Calculated properties

r²SCAN run on MnIn2PuO8 (space group Cmmm) finished: mean atomic volume = 12.3 A^3/atom
r²SCAN run on Ti6GaAl5 (space group P2/m) finished: mean atomic volume = 16.0 A^3/atom
r²SCAN run on ScNi6Si4 (space group P-6m2) finished: mean atomic volume = 12.0 A^3/atom
r2SCAN+U+rVV10 run on Rb2NaCu2Br6 (space group C2/m) finished: mean atomic volume = 31.3 A^3/atom
r²SCAN run on Ti2Mn3Ru (space group P63/mmc) finished: mean atomic volume = 14.1 A^3/atom
r²SCAN run on NaEuPt2P2 (space group P63/mmc) finished: mean atomic volume = 20.3 A^3/atom
r2SCAN+rVV10 run on C4H5N2O3P (space group P21/c) finished: mean atomic volume = 10.2 A^3/atom [observed: volume 10.90 Å³/atom (293 K, diffraction)]
r²SCAN run on Ca8Ga2Ge (space group C2/m) finished: mean atomic volume = 30.5 A^3/atom
r2SCAN+U run on SrMnF4 (space group Cmc21) finished: mean atomic volume = 14.7 A^3/atom
r²SCAN run on MgTiTa (space group P4/nmm) finished: mean atomic volume = 19.2 A^3/atom
r2SCAN+rVV10 run on CsTlCuCl4 (space group P21/m) finished: mean atomic volume = 29.0 A^3/atom
r²SCAN run on VCo2Rh (space group P4/mmm) finished: mean atomic volume = 12.1 A^3/atom
r²SCAN run on Sc2TaGe2 (space group P4/mbm) finished: mean atomic volume = 18.6 A^3/atom
r2SCAN+rVV10 run on Rb2TcOCl5 (space group I4mm) finished: mean atomic volume = 25.7 A^3/atom
r2SCAN+rVV10 run on RbLiGaI3 (space group P21/m) finished: mean atomic volume = 39.1 A^3/atom
r²SCAN run on ZrCo2Ni4 (space group I4/mmm) finished: mean atomic volume = 12.1 A^3/atom